Computed values

| Compound | Symmetry | System | Functional | Volume per atom [A^3/atom] | experimental value |
|---|---|---|---|---|---|
| V6ZnSb | Pm-3 | - | DFT (PBEsol) | 14 | - |
| InGa2AlSb4 | I-4 | uniaxial strain ε = +1% along [110] | DFT (PBEsol) | 30 | - |
| Ge2N2O | Cmc21 | +1% uniaxial strain along [010] | BLYP | 15 | unstrained Ge2N2O (Cmc21): volume 13.68 Å³/atom (diffraction) |
| W3Ti | P4/mmm | - | r2SCAN meta-GGA | 16 | - |